First-principles data

1T-stannic selenide by PBE+D3(BJ) → average volume per atom 25.5 Å^3/atom [experiment: volume 25.74 Å³/atom (diffraction)]
Cs2 F2 Ga1 H4 Li1 in C2/m, monoclinic, uniaxially strained by +2% along [001], zero transverse strain by DFT-PBEsol (remark: doubtful) → hole effective mass m_h* harmonically averaged over directions 0.969 m_0